We ran r2SCAN on RbMg$_{4}$PAs$_{2}$ in P4/mmm (remark: doubtful) and found that its CBM effective mass is 0.38 m_e.
We ran HSE06 on intermetallic Ti$_{2}$TaAl$_{3}$ in Cmmm and found that its calculated electronic band gap is 0.00 eV.
We ran r2SCAN+rVV10 on BN in Fmm2 (+3% shear strain between [100] and [010]) and found that its strain energy per atom is 0.299 meV/atom and its stress in shear is 0.359 GPa.
When antiperovskite Y$_{3}$TlC is calculated with PBEsol, the Hill-averaged shear modulus G$_{H}$ is 67.58 GPa, the aggregate Young's modulus Y (VRH) is 159.7 GPa, the elastic stiffness constant C$_{11}$ is 183.1 GPa, the elastic stiffness constant C$_{12}$ is 33.89 GPa, the elastic stiffness constant C$_{44}$ is 63.27 GPa and the Hill-averaged Poisson ratio is 0.182.
When intermetallic RuTiAl in I4mm (+2.25% [110]/[001] shear strain) is calculated with TM, the net magnetic moment μ is 0.26 μB/atom.
When intermetallic Rh$_{4}$CuAl$_{5}$ in P4/mmm is calculated with r2SCAN, the phonon-limited basal-plane resistivity at 300 K is 5.560 μΩ-cm, the phonon-limited resistivity along the c axis at 300 K is 5.859 μΩ-cm, the electron-phonon coupling strength λ is 0.126 and the electronic MFP λ$_{e}$ (T = 300 K) is 44.82 nm.
When SnMgSe$_{2}$ (tin magnesium selenide) in P6$_{3}$mc (under uniaxial strain of +0.8% in the [1$\bar{1}$00] direction) is calculated with DD-PBE0, the calculated lowest direct bandgap is 2.129 eV.
We ran HSE06 on intermetallic TiHf$_{2}$Ga in P4/mmm (remark: doubtful: it includes the strain energy of another functional's geometry) and found that its formation enthalpy is -0.23 eV atom⁻¹.
When intermetallic WIr in P4/nmm is calculated with LDA, the atomic volume is 14.7 Å³ per atom. As measured, WIr (Pmma) has a volume of 14.78 Å³/atom (diffraction).
We ran PET-OMat-S (machine-learned potential) on InCu in P63/mmc and found that its minimum optical phonon frequency ω$_{min}$ at the Γ point (imaginary modes negative) is 94.79 cm⁻¹.
We ran LDA on MgZn$_{3}$Se$_{2}$Te$_{2}$ in P3m1 (-2.4% isotropic strain within the (0001) plane) and found that its atomic volume is 24.5 Å³ per atom.
We ran PBEsol on GdTeSe$_{2}$O in P4/nmm (+1.2% [100]/[001] shear strain) and found that its electronic DOS in a window of about ±0.2 eV centered on the Fermi energy is 0.141 states/eV per atom, its electron spin polarization in an energy window around E$_{F}$ is 0.43 %, its maximum site-projected spin moment is 6.854 μ_B, its strain energy per atom is 0.167 meV/atom and its stress in shear is 0.214 GPa.
When intermetallic Ta$_{2}$Ru in P$\bar{3}$m1 is calculated with r2SCAN, the phonon-limited basal-plane resistivity at 300 K is 12.78 μΩ-cm, the phonon-limited resistivity along the c axis at 300 K is 11.00 μΩ-cm, the electron-phonon coupling strength λ is 0.262 and the electronic MFP λ$_{e}$ (T = 300 K) is 15.19 nm.
We ran LC-ωPBE on SrCaPb$_{2}$TeS$_{3}$ in Pm (in the unit cell of SrCaSn$_{2}$TeS$_{3}$) and found that its calculated electronic band gap is 6.33 eV.
We ran HSE06 on PtAgCu2 in P2/m and found that its electronic DOS in a window of about ±0.2 eV centered on the Fermi energy is 0.242 states/eV per atom and its mean Fermi speed is 9.735 10⁵ m/s.
When intermetallic CaCuGaAl$_{2}$ in I4mm is calculated with PET-OMat-S (machine-learned potential), the atomic volume is 18.8 Å³ per atom.
We ran HSE06 on intermetallic Nb$_{2}$WMo$_{2}$ in I4/mmm (remark: doubtful: it includes the strain energy of another functional's geometry) and found that its formation enthalpy is -0.09 eV atom⁻¹.
We ran MACE-MPA-0 (machine-learned potential) on Ga$_{3}$AlSbAs$_{3}$ in Pmm2 and found that its formation enthalpy is -0.30 eV atom⁻¹.
We ran PBEsol on intermetallic W$_{2}$IrCo in I4/mmm and found that its bulk modulus is 334 GPa.
We ran LDA on MgIn$_{2}$GeN$_{4}$ in I$\bar{4}$2m and found that its atomic volume is 13.1 Å³ per atom.
We ran MACE-MPA-0 (machine-learned potential) on Be$_{2}$Mg$_{2}$STe$_{3}$ in P$\bar{4}$m2 and found that its formation enthalpy is -0.62 eV atom⁻¹.
We ran r2SCAN on intermetallic Ba$_{8}$Ni$_{3}$Pt in R$\bar{3}$m and found that its atomic volume is 44.0 Å³ per atom.
We ran HSE06 on BaNb$_{2}$O$_{6}$ (barium niobium oxide) in C2/m (under uniaxial strain of -0.8% in the [001] direction) and found that its a-axis length is 9.961 Å, its b is 3.904 Å, its c is 7.783 Å, its crystallographic density D$_{x}$ is 4.970 g cm⁻³, its mean nearest-neighbor separation is 1.947 Å and its shortest O–neighbor distance in the first coordination shell is 1.795 Å. In experiments on unstrained BaNb2O6 (phase not stated), the density is 5.44 g/cm³.
When CuAg3 in P-6m2 is calculated with r2SCAN, the electronic DOS in a window of about ±0.2 eV centered on the Fermi energy is 0.278 states/eV per atom, the Drude plasma energy ħω_p averaged over directions is 8.886 eV, the basal-plane Drude plasma energy ħω_p is 8.938 eV, the intraband plasma frequency ω$_{p}$ (E ∥ c) is 8.780 eV, the orientationally averaged ρλ figure of merit is 8.318 10⁻¹⁶ Ω m² and the ab-plane ρ × λ is 8.015 10⁻¹⁶ Ω m².
We ran PET-OMAD-S (machine-learned potential) on Pb$_{4}$CdSTe$_{4}$ in R$\bar{3}$m (+1.6% isotropic strain within the (0001) plane) and found that its strain energy per atom is 2.050 meV/atom and its average in-plane stress (tensile positive) is 0.735 GPa.
When PbS$_{2}$ (lead sulfide) in Pnnm is calculated with SG4, the highest zone-center phonon frequency of the computed cell is 491.4 cm⁻¹.
We ran LDA on Ca$_{2}$PdCuN$_{2}$ (calcium palladium copper nitride) in Pmmm (remark: doubtful: it includes the strain energy of another functional's geometry) and found that its formation enthalpy is -0.76 eV atom⁻¹.
We ran BEEF-vdW on Na2AgAsO4 in I-4 (remark: without LO-TO splitting) and found that its highest phonon wavenumber at q = 0 (without LO–TO splitting) is 728 cm⁻¹.
When intermetallic ScNiCoIn in F$\bar{4}$3m is calculated with PBEsol, the atomic volume is 14.6 Å³ per atom.
When Ga2AlP2As in I-4m2 (at 1 GPa) is calculated with PET-OMat-S (machine-learned potential), the lattice thermal conductivity (κ$_{xx}$ + κ$_{yy}$ + κ$_{zz}$)/3 at 300 K is 26.38 W/(m K), the phonon thermal conductivity perpendicular to the c-axis at 300 K is 29.34 W/(m K) and the Tr(κ$_{L}$)/3 at 300 K with zero isotopic mass variance is 26.79 W/(m K).
We ran r2SCAN on TaNbSi$_{2}$P$_{2}$ in P4mm and found that its c-axis resistivity scaling figure of merit (ρ$_{0λ}$) is 38.57 10⁻¹⁶ Ω m².
We ran HSE06 on MgBiO3 in R-3 (remark: without LO-TO splitting) and found that its highest phonon wavenumber at q = 0 (without LO–TO splitting) is 624 cm⁻¹.